How well do first-principles methods describe Cs3Nb2Se11 (P21/c)?

Volume
- measured: 33.03 Å³/atom (296 K, diffraction)
- calculated, r²SCAN+rVV10: 32.74 Å³/atom